DFT (r2SCAN) gives rhombohedral Ga7Te10 (R32, no. 155) (remark: without LO-TO splitting) a top zone-centre optical mode of 248 1/cm.
r2SCANh predicts that triclinic Bi(N3)3 (P-1, no. 2) (remark: without LO-TO splitting) has a top zone-centre optical mode of 2242 1/cm.
DFT (r2SCAN) predicts that Sm6MgGe2S14 (P3) (remark: without LO-TO splitting) has a top zone-centre optical mode of 437 1/cm.
DFT (r2SCAN) gives Cu2CdGeSe2S2 (C2) (remark: without LO-TO splitting) a top zone-centre optical mode of 354 1/cm.
hybrid DFT (HSE06) gives tetragonal Cu2BeGeS4 (I-42m, no. 121) (remark: without LO-TO splitting) a top zone-centre optical mode of 559 1/cm.
r2SCAN+U predicts that triclinic NaCa3MgFeSi4O14 (P1, no. 1) (remark: without LO-TO splitting) has a top zone-centre optical mode of 1038 1/cm.
DFT (r2SCAN) gives orthorhombic CdTi2O5 (Cmcm, no. 63) (remark: without LO-TO splitting) a top zone-centre optical mode of 969 1/cm.
r2SCAN0 predicts that CaHgO2 (R-3m) (remark: without LO-TO splitting) has a top zone-centre optical mode of 700 1/cm.
r2SCANh predicts that ilmenite-type MgGeO3 (R-3, no. 148) (remark: without LO-TO splitting) has a top zone-centre optical mode of 730 1/cm. Experimentally, MgGeO3 (R-3) has a highest zone-centre phonon of 722 cm⁻¹ (powder, Raman and infrared spectroscopy).
DFT (r2SCAN) predicts that E-type Gd2Si2O7 (Pnma, no. 62) (remark: without LO-TO splitting) has a top zone-centre optical mode of 1040 1/cm.
PBE0 gives gamma-Na2ZrF6 (remark: without LO-TO splitting) a top zone-centre optical mode of 580 1/cm.
DFT (r2SCAN) predicts that hexagonal Ca3GaN3 (P63/m, no. 176) (remark: without LO-TO splitting) has a top zone-centre optical mode of 632 1/cm.
hybrid DFT (HSE06) predicts that trigonal Cs2TeO3 (P321, no. 150) (remark: without LO-TO splitting) has a top zone-centre optical mode of 784 1/cm.
hybrid DFT (HSE06) gives orthorhombic Cs2WO4 (Pnma, no. 62) (remark: without LO-TO splitting) a top zone-centre optical mode of 960 1/cm.
r2SCANh predicts that tetragonal ZnInGaSe4 (I-4, no. 82) (remark: without LO-TO splitting) has a top zone-centre optical mode of 250 1/cm.
r2SCANh gives CuZn2AlS4 (I-42m) (remark: without LO-TO splitting) a top zone-centre optical mode of 440 1/cm.
DFT (r2SCAN) gives trigonal Na2Ge(OH)6 (P-3, no. 147) (remark: without LO-TO splitting) a top zone-centre optical mode of 3694 1/cm.
r2SCANh predicts that orthorhombic Bi2TiO5 (Cmc21, no. 36) (remark: without LO-TO splitting) has a top zone-centre optical mode of 887 1/cm.
PBE0 predicts that orthorhombic perovskite SmScO3 (remark: without LO-TO splitting) has a top zone-centre optical mode of 674 1/cm. When it is measured, the highest zone-centre phonon is 665 cm⁻¹ (295 K, polarized Raman).
PBE0 predicts that rock salt CaTe (Fm-3m, no. 225) (remark: without LO-TO splitting) has a top zone-centre optical mode of 155 1/cm.
DFT (r2SCAN) gives rhombohedral CdMn2SnO6 (R3, no. 146) (remark: without LO-TO splitting) a top zone-centre optical mode of 602 1/cm.
r2SCANh gives Zn3V2O8 (Cmce) (remark: without LO-TO splitting) a top zone-centre optical mode of 922 1/cm.
r2SCAN+U gives ilmenite-type MnGeO3 (R-3) (remark: without LO-TO splitting) a top zone-centre optical mode of 699 1/cm.
r2SCAN0 predicts that YZrF7 (P21) (remark: without LO-TO splitting) has a top zone-centre optical mode of 651 1/cm.
r2SCAN+U predicts that HoVO3 (Pnma) (remark: without LO-TO splitting) has a top zone-centre optical mode of 701 1/cm.
DFT (r2SCAN) gives pyrochlore Sm2Ti2O7 (remark: without LO-TO splitting) a top zone-centre optical mode of 757 1/cm.
r2SCANh predicts that anatase (TiO2) (remark: without LO-TO splitting) has a top zone-centre optical mode of 642 1/cm. As measured, it has a highest zone-centre phonon of 639 cm⁻¹ (anatase, powder, Raman).
PBE0 predicts that orthorhombic CaNb2O4 (Pbcm, no. 57) (remark: without LO-TO splitting) has a top zone-centre optical mode of 734 1/cm.
hybrid DFT (HSE06) gives scheelite-type SrMoO4 (I41/a, no. 88) (remark: without LO-TO splitting) a top zone-centre optical mode of 933 1/cm. When it is measured, the highest zone-centre phonon is 888 cm⁻¹ (spontaneous Raman).
hybrid DFT (HSE06) gives monoclinic SrSn(AsO4)2 (C2/m, no. 12) (remark: without LO-TO splitting) a top zone-centre optical mode of 957 1/cm.
DFT (r2SCAN) gives rhombohedral CoAl3O6 (R3, no. 146) (remark: without LO-TO splitting) a top zone-centre optical mode of 748 1/cm.
hybrid DFT (HSE06) predicts that SnO(SO4) (C2/c) (remark: without LO-TO splitting) has a top zone-centre optical mode of 1186 1/cm.